Computed values

Task: estimate the DFT-r2SCAN result for Ti₈AlC₄ in #87.
Answer: net magnetization 0.0 Bohr magnetons per atom

Task: estimate the DFT-r2SCAN result for a GaTi₂SbO₈(1 0 0) slab in #71.
Answer: surface energy γ 0.9 J/m^2

Q: What does r2SCAN+rVV10 give for pyrochlore Bi₂Tc₂O₇?
A: The energy lowering from the trial's own spin structure to the most stable one found, whether collinear or non-collinear is 0.0 meV per magnetic atom, the energy gain of noncollinear order at fixed geometry is 0.0 meV per magnetic atom, the energy lowering from the most stable collinear to a non-collinear spin structure is 0.0 meV per magnetic atom, the energy lowering from the most stable planar or collinear to a non-coplanar spin structure is 0.0 meV per magnetic atom, the stabilization energy of the lowest collinear or noncollinear state relative to the ferromagnet is 142 meV per magnetic atom and the magnetisation with non-collinear order allowed is 0.00 T.

Task: estimate the r2SCAN+rVV10 result for a PoTeSe(0001) slab in #164.
Answer: surface energy γ 0.2 J/m^2

Q: What does DFT-r2SCAN give for RuO(PO4) in C2/c?
A: The rigidity modulus is 54 GPa and the elastic modulus is 135 GPa.

Q: What does DFT-r2SCAN give for KAlBi in #141?
A: The theoretical min. direct gap is 0.75 eV.

Q: What does DFT-HSE06 give for double perovskite Ba₂MgMoO₆?
A: The theoretical band gap Eg is 3.5 eV.
Experiment gives it a band gap of 2.7 eV (powder, diffuse reflectance).

Q: What does r2SCAN+U give for Li₂FeF₄ in #141?
A: The theoretical band gap Eg is 3.1 eV.

Q: What does DFT-r2SCAN give for silver selenide in #63 (non-spin-polarized)?
A: The theoretical density is 7.11 g cm⁻³ and the cohesion energy is 2.87 eV per atom.
When Ag2Se (P212121) is measured, the cohesive energy is 2.91 eV per atom (heats of formation). When Ag2Se (naumannite, P212121) is measured, the density is 8.24 g/cm³ (calculated from X-ray cell).

Task: estimate the DFT-r2SCAN result for Zr₅Al₃C₂ in #51.
Answer: theoretical density 5.39 g cm⁻³, energy above the convex hull of competing phases 34 meV atom⁻¹, cohesion energy 6.15 eV per atom and D(EF) 0.33 per eV per atom

Task: estimate the spin-polarised G₀W₀@HSE06 (with r2SCAN+U's spin-orbit coupling added) result for MgHgNi₂O₄ in #164 (start: HSE06).
Answer: G0W0(HSE06) quasiparticle gap including SOC 2.17 eV, energy separation between spin-up and spin-down conduction band minima from one-shot GW on HSE06 with spin-orbit interaction 0.00 eV and separation between the CBM and the lowest empty d state in spin-orbit-corrected one-shot GW starting from HSE06 3.64 eV

Task: estimate the DFT-r2SCAN result for Co₂Ga in #139.
Answer: largest local moment 1.74 μB, net magnetization 1.07 T, absolute DOS spin polarization at EF 58 % and energy of the lowest non-ferromagnetic order relative to the ferromagnetic state 35 meV per magnetic atom

Q: What does DFT-r2SCAN give for Zr2IrPd5 in P4/mmm?
A: The rigidity modulus is 95 GPa and the elastic modulus is 245 GPa.

Q: What does DFT-r2SCAN give for a ZnGaAsS(112̄0) slab in #160?
A: The surface energy γ is 0.6 J/m^2.

Q: What does HSE06+D3 give for La₃MoS₆ in #58?
A: The theoretical band gap Eg is 1.1 eV.

Q: What does DFT-r2SCAN give for Cs₂SiP₂ in #72?
A: The net magnetization is 0.0 Bohr magnetons per atom.